DFT results

| compound | space group | case | observed | theory | remark | result |
|---|---|---|---|---|---|---|
| NbW2MoS8 | P3m1 | - | - | PBE+D3(BJ) | - | lattice parameter a 3.187 Å; lattice parameter c 24.04 Å; ρ 6.386 g/cm^3; avg. NN distance r_NN 2.419 Å; smallest first-neighbour distance of molybdenum 2.407 Å; largest Mo–ligand distance in the first coordination shell 2.408 Å |
| YNbSe6 | - | two-dimensional (2D) nanosheet | - | MACE-MPA-0 (machine-learned potential) | doubtful | formation enthalpy -0.87 eV/atom |
| CdSc2PbO6 | P-6m2 | - | - | DFT (PBE) | - | mean density of states in a window of roughly ±0.2 eV centred on E_F 0.107 states/eV per atom |
| SbAs7 | Pm, No. 6 | +1.5% (100) biaxial strain | - | PBE+D3(BJ) | - | mean atomic volume 22.4 Å^3/atom |
| 3R-MoSSe | R3m, No. 160 | - | - | PBE+D3(BJ) | - | static relative permittivity 14.4 |
| fcc calcium metal | Fm-3m, No. 225 | 4 GPa | Ca (Fm-3m) at ambient pressure: volume = 43.93 Å³/atom (298 K, diffraction) | vdW-DF-cx | - | mean atomic volume 34.3 Å^3/atom |
| spinel ferrous orthotitanate | Fd-3m, No. 227 | - | Fe2TiO4 (phase not stated): ordered moment = 4.2 μB (for Fe, 4.2 K) | hybrid DFT (HSE06) | - | max. atomic spin moment m_s 3.443 Bohr magnetons |
| LuInGa2O6 | P-3m1 | - | - | RPBE | doubtful: it includes the strain energy of another functional's geometry | formation enthalpy -1.95 eV/atom |